vdW-DF3-opt2 run on rock salt EuS finished: spin moment of Eu = 6.68 μB
r²SCAN0 run on ZnBaOS (Cmcm) finished: volume = 19.4 Å³ per atom [lab value: volume 19.47 Å³/atom (240 K, diffraction)]